crystal  symmetry  case  method  remark  result  observed
TaV2NbSi4  Pmmm  on the lattice of TaZr2NbSi4  DFT (PBEsol)  -  density of states within about 0.2 eV of the Fermi level 0.740 states/eV per atom  -
tetragonal ordered Si0.5Sn0.5  I-4m2, No. 119  at 4 GPa  DFT (PBEsol)  -  density of states within about 0.2 eV of the Fermi level 0.386 states/eV per atom; mean Fermi velocity 12.70 10⁵ m/s  -
hexagonal MgSc2  P63/mmc, No. 194  on the lattice of Sc2Al  DFT (PBEsol)  -  density of states within about 0.2 eV of the Fermi level 1.390 states/eV per atom  -
orthorhombic Sn2Pb2Au  Ccc2, No. 37  -1% biaxial strain in the (001) plane  r2SCAN meta-GGA  -  density of states within about 0.2 eV of the Fermi level 0.468 states/eV per atom; energy relative to the unstrained cell 0.964 meV/atom; mean in-plane stress, positive in tension -0.658 GPa  -
trigonal ZnSiSb2  P3m1, No. 156  +3.6% uniaxial strain along [0001]  vdW-DF-cx  -  density of states within about 0.2 eV of the Fermi level 0.312 states/eV per atom  -
nickeline (NiAs)  P63/mmc, No. 194  at 5 GPa  DFT (PBEsol)  -  density of states within about 0.2 eV of the Fermi level 0.527 states/eV per atom; melting point 1266 K  NiAs (P63/mmc) at ambient pressure: melting point = 968 °C
FeI2  -  two-dimensional (2D) nanosheet  DFT (PBEsol)  -  density of states within about 0.2 eV of the Fermi level 1.011 states/eV per atom; spin polarisation near the Fermi level -98.13 %; largest spin moment on one atom 3.278 μB  -
monoclinic NbTa3CN3  Cm, No. 8  -  DFT (PBE)  -  density of states within about 0.2 eV of the Fermi level 0.326 states/eV per atom  -
tetragonal Mn2As  P4/nmm, No. 129  +2.4% uniaxial strain along [110]  DFT (PBEsol)  -  density of states within about 0.2 eV of the Fermi level 0.575 states/eV per atom; spin polarisation near the Fermi level -33.51 %; largest spin moment on one atom 2.951 μB; energy relative to the unstrained cell 4.626 meV/atom; uniaxial stress, positive in tension 4.877 GPa  unstrained Mn2As (tetragonal, P4/nmm): ordered moment = 3.7 μB (powder, for Mn, Mn(I) site, neutron diffraction)
L12 Pt3Ti  -  +2.4% biaxial strain in the (001) plane  DFT (PBEsol)  -  density of states within about 0.2 eV of the Fermi level 0.459 states/eV per atom; mean Fermi velocity 2.591 10⁵ m/s; energy relative to the unstrained cell 17.87 meV/atom; mean in-plane stress, positive in tension 7.892 GPa  -
orthorhombic ordered AuCl0.5Br0.5  Amm2, No. 38  -  AM05  doubtful: it relaxed to a cell whose proportions differ from the given one's by over 8%  density of states within about 0.2 eV of the Fermi level 0.156 states/eV per atom; mean Fermi velocity 4.067 10⁵ m/s  -
trigonal NiBN2  P-3m1, No. 164  at 8 GPa  TPSS  -  density of states within about 0.2 eV of the Fermi level 0.276 states/eV per atom  -
rhombohedral SnTe  R-3m, No. 166  -  PBE+D3(BJ)  doubtful  density of states within about 0.2 eV of the Fermi level 0.065 states/eV per atom  -
double perovskite Ba2FeMoO6  Fm-3m  -  vdW-DF-cx  -  density of states within about 0.2 eV of the Fermi level 0.209 states/eV per atom; spin polarisation near the Fermi level -100 %; largest spin moment on one atom 3.697 μB  ordered moment = 4.1 μB (for Fe, 10 K, neutron powder diffraction)
rhombohedral AlAuSe2  R3m, No. 160  -  PBE+SOC  -  density of states within about 0.2 eV of the Fermi level 0.170 states/eV per atom; mean Fermi velocity 3.242 10⁵ m/s  -
BaPd2Sb2  P4/mmm  +2% biaxial strain in the (001) plane  r2SCAN meta-GGA  -  density of states within about 0.2 eV of the Fermi level 0.333 states/eV per atom; energy relative to the unstrained cell 6.898 meV/atom; mean in-plane stress, positive in tension 2.269 GPa  -